We ran r²SCAN on monoclinic Pd8Ga2As (C2/m) and found that its worst-axis resistivity scaling figure of merit ρ_0 × λ is 25.9 ×10⁻¹⁶ Ω m².
When triclinic NiV2F12 (P-1) is calculated with r²SCAN+U+rVV10 shifted to the HSE06 gap, the refractive index (589 nm, 34° from c) is 1.87, the index of refraction at 28° to the a-axis for a wavelength of 589 nm is 1.90 and the refractive index n at 34° from [010] (λ = 589 nm) is 1.92.
When monoclinic CaGe(BO3)2 (C2/c) is calculated with r²SCAN shifted to the HSE06 gap, the refractive index (589 nm, 19° from c) is 1.68, the index of refraction at 33° to the a-axis for a wavelength of 589 nm is 1.77 and the refractive index n_b at 589 nm is 1.77.
When monoclinic Ru5Si3 (Cm) is calculated with r²SCAN, the formation energy per atom is -0.4 eV atom⁻¹.
When ZnC8O4F4·4H2O (P-1) is measured, the volume is 10.02 Å³/atom (293 K, diffraction). When triclinic ZnC8O4F4·4H2O (P-1) is calculated with r²SCAN+rVV10, the volume is 9 Å³/atom.
We ran r²SCAN on Cr3Mn3B8 (Pmm2) and found that its mean Bader basin volume V_Bader of Cr is 8.8 Å³, its mean Bader basin volume V_Bader of Mn is 8.4 Å³ and its mean Bader basin volume V_Bader of B is 7.7 Å³.
When monoclinic La6CN2 (C2/m) is calculated with r²SCAN+rVV10, the B_0 is 44 GPa.
When Ni3Fe(PO4)4 (Pm) is calculated with r²SCAN+U, the plasma frequency ω_p is 0.63 eV, the rms electron group velocity at E_F is 1.21 ×10⁵ m/s, the electrical resistivity times electron MFP is 176 ×10⁻¹⁶ Ω m², the minimum plasma frequency is 0.34 eV, the ω_p,max is 0.88 eV and the figure of merit ρλ along the optimal transport axis is 103 ×10⁻¹⁶ Ω m².
When hexagonal WCo2RuP4 (P-6m2) is calculated with HSE, the calculated energy gap is 0.0 eV.
We ran r²SCAN+U+rVV10 on monoclinic CoTiI6 (C2/m) and found that its energy offset ΔE to the next same-spin valence band is 0.14 eV.
We ran r²SCAN on tetragonal YTiGe (I4/mmm) and found that its formation energy per atom is -0.8 eV atom⁻¹.
We ran r²SCAN+U on Rb3NiO3 (Cmcm) and found that its total magnetic moment per atom is 0.0 μB per atom.
In experiments on NaClO3 (P213), the quadrupole coupling is 61.7 MHz (for Cl, for ³⁵Cl, extrapolated to 0 K, by nuclear quadrupole resonance). We ran r²SCAN on cubic NaClO3 and found that its absolute value of the nuclear quadrupole coupling constant of chlorine is 58.5 MHz, its highest pure quadrupole resonance frequency of chlorine is 29.3 MHz, its principal EFG component V_zz at the O site is 18.8 ×10²¹ V/m², its oxygen electric field gradient (EFG) asymmetry parameter is 0.04, its absolute value of the nuclear quadrupole coupling constant of oxygen is 11.7 MHz and its highest pure quadrupole resonance frequency of oxygen is 3.50 MHz.
When orthorhombic SrSnO3 (C2221) is calculated with r²SCAN, the effective mass of electrons is 0.34 m_e.
When monoclinic Nb2Se3 (C2/m) is calculated with r²SCAN, the formation energy per atom is -1.0 eV atom⁻¹.
We ran r²SCAN+rVV10 on rhombohedral Ba2Rh2Ga (R-3m) and found that its avg. Bader charge (Ba) is 0.81 e, its avg. Bader charge (Rh) is -0.86 e and its avg. Bader charge (Ga) is 0.10 e.